Computed values

formula; symmetry; case; functional; remark; result; experiment
TiSn2S6; -; sheet, +2.25% biaxial strain in its plane; PBE; -; ionization potential 6.59 eV; -
InGaSe2; P3m1; -; LDA; -; volume 26.1 Å³ per atom; -
LiPbSi; P63/mmc; -; r2SCAN; -; volume 21.2 Å³ per atom; -
rhombohedral CuBiSe₂; R3m; -; PBEsol; -; formation energy -0.07 eV per atom; CuBiSe2 (phase not stated): formation enthalpy -105.9 kJ/mol (298 K, EMF)
frankdicksonite (BaF₂); -; -; PBE+D3; -; volume 19.9 Å³ per atom; volume 19.86 Å³/atom (diffraction)
orthorhombic Sn₅C₄Ge; Imm2; -; r2SCAN; -; "density 6.534 g/cm³; mean distance to the nearest neighbour 2.238 Å; lattice constant a 3.695 Å; lattice constant b 18.72 Å; lattice constant c 5.249 Å; mean distance from the Sn site to its first shell of neighbours 2.222 Å"; -
Pb3Ga8; Immm; -; rev-vdW-DF2; doubtful: it includes the strain energy of another functional's geometry; formation energy 0.05 eV per atom; -
chalcopyrite CuTlSe₂; -; (001) biaxial strain, ε = +0.75%; PBEsol; -; volume 25.2 Å³ per atom; unstrained CuTlSe2 (I-42d): volume 24.81 Å³/atom (diffraction)
tetragonal ScInN₂; P4/mmm; -; PW91; doubtful; hole mass (harmonic mean over directions) 0.525 m_e; -
NbWS2Se2; P3m1; -; PBE+D3(BJ); -; volume 19.2 Å³ per atom; -
cubic V₂Ni; Fm3̄m; -; LDA; -; formation energy 0.47 eV per atom; -
tetragonal Pb₂ZrHfO₆; P4mm; -; LDA; -; mean electron effective mass 0.32 electron masses; -
cubic AgCuCoSn; F4̄3m; -; PBEsol; -; "density of states within about 0.2 eV of the Fermi level 0.695 states/eV per atom; mean Fermi velocity 4.586 10⁵ m/s; spin polarisation near the Fermi level -28.46 %; largest spin moment on one atom 0.532 μB"; -
monoclinic CdSbS₂Br; C2/m; under uniaxial strain of +3% in the [100] direction; r2SCAN+D4; -; calculated band gap 1.86 eV; -
orthorhombic Al₃B₅P₈; Pmm2; -; rev-vdW-DF2; -; volume 18.5 Å³ per atom; -
trigonal InGe₂SbSe₅; P3m1; -; HSE06; -; calculated smallest direct gap 0.885 eV; -
monoclinic Pb₄S₂TeSe; Pm; -; LDA; doubtful: the gap is so narrow that the bands may be inverted; mean electron effective mass 0.39 electron masses; -
rhombohedral Au; R3̄m; -; EAM (force field); -; volume 17.0 Å³ per atom; Au (Fm-3m): volume 16.96 Å³/atom (diffraction)
o-LiMnO₂; -; -; LDA+U; -; net magnetic moment 0.00 μB per atom; -
orthorhombic WCrO₄; Cmmm; under uniaxial strain of +1.5% in the [001] direction; PBE; -; "lattice constant a 6.542 Å; lattice constant b 6.769 Å; lattice constant c 2.923 Å; density 7.693 g/cm³; mean distance to the nearest neighbour 1.959 Å; shortest distance from O to its first shell of neighbours 1.928 Å"; -
tetragonal perovskite PbVO₃; -; spins antiparallel between neighbouring (001) planes; PBE+D3(BJ); -; largest spin moment on one atom 0.937 μB; -
hexagonal Na₂LiAsO₄; P6̄m2; -; PBE; -; "density 3.280 g/cm³; mean distance to the nearest neighbour 1.975 Å; lattice constant a 3.479 Å; lattice constant c 9.266 Å; mean distance from the As site to its 5 nearest neighbours 1.884 Å"; -
delta-WC; -; (0001) biaxial strain, ε = -4.5%; PBE; -; calculated band gap 0.00 eV; unstrained WC (P-6m2): band gap 0 eV (a metal, no gap)
orthorhombic GeSi₄C₄Sn; Imm2; -; PBEsol; -; longest distance from Sn to its first shell of neighbours 2.152 Å; -